Calculated properties

Compound; Space group; System; Functional; Remark; Result; experiment
SnP; -; (100) film, about 12 Å thick; GGA-PBEsol; -; work function 4.74 eV; -
zincite (ZnO); -; -; Tersoff (force field); -; volume 11.8 Å³/atom; volume 11.90 Å³/atom (293 K, diffraction)
B2 CoAl; -; substitutional Ga impurity at the Al site (Ga_Al), 1 in 16; LAK; doubtful; density of states within about 0.4 eV of the Fermi level 0.334 states/eV per atom; -
ZrWC2; P-6m2; (11-20) surface, 6.2 Å film; r²SCAN; -; theoretical band gap 0.00 eV; -
Na2Al2SiGe; P4mm, No. 99; neutral missing Al atom (v_Al), 24-atom cell, from the pure elements; BLYP; doubtful: it includes the strain energy of another functional's geometry; formation energy 1.00 eV; -
ZrSSe; P3m1; -; r2SCAN+D3(BJ); -; "lattice constant a 3.727 Å; lattice constant c 6.010 Å; density 4.645 g/cm³; mean distance to the nearest neighbour 2.604 Å; mean spacing of the layers 6.010 Å"; -
BaSrZrTiO6; F-43m; -; PW91; doubtful: it includes the strain energy of another functional's geometry; formation energy -3.22 eV/atom; -
2H-TaS2; P6_3/mmc, No. 194; substitutional Se impurity at the S site (Se_S), 1 in 16; PBE+D3(BJ); -; substitution energy 0.54 eV; -
(110)-oriented TiCu2Al surface; P4mm, No. 99; 10.3 Å film; EAM (force field); -; surface energy 1.35 J/m2; -
(11-20)-oriented Al2BAs3 surface; P3m1, No. 156; 9.5 Å film; GGA-PBE; -; electron affinity 4.42 eV; -
(11-20)-oriented InGaP2 surface; P3m1, No. 156; 8.1 Å film; r²SCAN; -; electron affinity 3.71 eV; -
(100)-oriented Co2NiSi6 surface; Immm, No. 71; 3.8 Å film; GGA-PBE; -; work function 4.70 eV; -
(100)-oriented MgZn2Te3 surface; Imm2, No. 44; 6.5 Å film; HSE06@PBE; -; ionization potential 5.86 eV; -
(100)-oriented MgW surface; Cmmm, No. 65; 11.8 Å film; GGA-PBE; -; surface energy 1.83 J/m2; -
HfZrNb3CN4; Imm2, No. 44; -; GGA-PBE; -; "density 8.995 g/cm³; mean distance to the nearest neighbour 2.223 Å; lattice constant a 3.180 Å; lattice constant b 4.463 Å; lattice constant c 16.04 Å; mean distance from Zr to its 6 nearest neighbours 2.257 Å"; -
(11-20)-oriented AuYS2 surface; P3m1, No. 156; 4.4 Å film; revPBE; -; ionization potential 4.73 eV; -
WSeTe; P-3m1; neutral Se-on-W antisite, 24-atom cell; rev-vdW-DF2; -; "mean outward shift of the defect site's first shell of neighbours 0.161 Å; largest shift of a host atom 0.348 Å"; -
(010)-oriented monoclinic Ga2Se3 surface; -; 11.7 Å film; GGA-PBE; -; ionization potential 5.36 eV; -
HfTiV2O8; -; two-dimensional crystal; RPBE; doubtful: the cell and its end members may not have kept one structure; energy of mixing from TiVO4 and HfVO4 as such sheets 10.81 meV/atom; -
La2Br5Cl; Pm, No. 6; -; GGA-PBEsol; -; "shear modulus (Hill average) 16.59 GPa; Young's modulus (Hill average) 42.42 GPa; highest zone-centre vibration of the computed cell 189.4 cm⁻¹; energy of mixing from LaCl3 and LaBr3 in the P63/m structure 3.526 meV/atom; Poisson's ratio (Hill average) 0.278; longitudinal speed of sound in a polycrystal 3.281 km/s"; -
SnGe5; P3m1, No. 156; -; MACE-MPA-0 (machine-learned potential); -; volume 25.2 Å³/atom; -
YSc3B8; P6/mmm, No. 191; substitutional N impurity at the B site (N_B) (site 1 of 2), 1 in 16; LAK; -; density of states within about 0.4 eV of the Fermi level 0.250 states/eV per atom; -
Zr5C2N3; R-3m; -; GGA-PBEsol; -; formation energy -1.59 eV/atom; -
Si2CGe; Cm, No. 8; substitutional B impurity at the C site (B_C) (site 1 of 3), 16.7% B; GFN1-xTB (tight binding); -; density of states within about 0.4 eV of the Fermi level 0.116 states/eV per atom; -
NaAlSi2O6 jadeite; -; -; GGA-PBE; -; "mean electronic relative permittivity 2.865; long-wavelength refractive index (mean over directions) 1.692"; refractive index 1.66 (jadeite, polycrystal, at 589 nm)
CdNiO2; R-3m, No. 166; neutral missing O atom (v_O), 32-atom cell; GGA-PBE; -; "mean outward shift of the defect site's first shell of neighbours -0.061 Å; largest shift of a host atom 0.115 Å"; -
(010)-oriented Sb4SeTe5 surface; C2/m, No. 12; 4.2 Å film; GGA-PBE; -; "mean distance to the nearest neighbour 2.745 Å; distance between the film's outermost nuclei 4.410 Å; shortest distance between two atoms 2.647 Å"; -
InGaSeTe; P-6m2, No. 187; substitutional As impurity at the Te site (As_Te), 1 in 8; PBE+D3(BJ); -; substitution energy 0.79 eV; -
CdPdO2; Pmna; (110) surface, 7.0 Å film; GGA-PBE; -; "mean distance to the nearest neighbour 2.045 Å; distance between the film's outermost nuclei 5.443 Å; shortest distance between two atoms 1.989 Å"; -
NiRu; P4/mmm; (110) surface, 5.4 Å film; r2SCAN+rVV10; -; density of states within about 0.2 eV of the Fermi level 1.503 states/eV per atom; -
(11-20)-oriented ZnGeN2 surface; R3m, No. 160; 4.8 Å film; GGA-PBE; -; electron affinity 5.02 eV; -
Li2NbBiO6; R-3; -; GGA-PBEsol; without LO-TO splitting; highest zone-center phonon 752 cm-1; -